compound	symmetry	case	theory	remark	volume per atom [A^3/atom]	lab value
Sc3CP	Cmcm	-	HSE06	-	16.5	-
In8As7Sb	P-4m2, No. 115	(001) biaxial strain, ε = +3.6%	GAM	-	33.1	-
NbMoCo	Cm, No. 8	at a pressure of 2.5 GPa	HSE06	-	14.3	-
Nb6MnAl	Pm-3	-	rMS-RPBEl	-	16.7	-
ZrTiTe4	P2/m, No. 10	(100) biaxial strain, ε = +2.4%	r2SCAN+D3(BJ)	-	29.8	-
SnSbSe2	P21/m, No. 11	-	PBEsol	-	26.5	-
InGa2AlAs4	P-42m, No. 111	-	PET-MAD-S 1.6 (machine-learned potential)	-	24.2	-
BaSrTiRuO6	F-43m, No. 216	-	r²SCAN	-	12.4	-
In2AlSe4	I-4	-	r²SCAN	-	29.3	-
Ga2B3N5	Cm, No. 8	-	PET-MAD-S 1.6 (machine-learned potential)	-	7.8	-
D019 WCo3	P63/mmc, No. 194	(0001)-layered antiferromagnetic order	PBEsol	-	11.1	WCo3 (P63/mmc): volume = 11.69 Å³/atom (diffraction)
Y5LiIn4	P4/mmm, No. 123	+2.4% [100] uniaxial strain	r²SCAN	-	26.3	-
diindium trioxide	C2/m, No. 12	-	r²SCAN	-	13.3	In2O3 (R-3c): volume = 12.61 Å³/atom (diffraction)
Ba3Nb2SnO9	P-3m1, No. 164	(10-10) biaxial strain, ε = +1%	r²SCAN	-	14.1	-
UPt2P2	P4/nmm, No. 129	-	HISS	-	17.0	-
NbAu4	I4/mmm, No. 139	-	HSE06	-	17.5	-
Cs3NbO4	Imm2, No. 44	(001) biaxial strain, ε = +1.5%	PET-OMAD-S (machine-learned potential)	-	26.0	-
HgInSbSe	R3m, No. 160	-	rMS-RPBEl	-	33.3	-
NiCu3Al	I4mm, No. 107	at a pressure of 7.5 GPa	EAM (force field)	doubtful: it relaxed to a cell whose proportions differ from the given one's by over 8%	12.0	-
CaBi2ZrO6	R3	-	SevenNet-0 (machine-learned potential)	-	15.5	-
La9Mn2Sn3	P-3m1, No. 164	-	SG4	-	28.6	-
CrB-type niobium monoboride	-	(001) biaxial strain, ε = +1.5%	PBEsol	-	11.5	unstrained NbB (Cmcm): volume = 11.39 Å³/atom (diffraction)
Sr2BiSbO4BrCl	Pm, No. 6	at a pressure of 4 GPa	PBEsol	-	19.9	-
As3S3O2	I4/mmm, No. 139	-	rev-vdW-DF2	-	16.2	-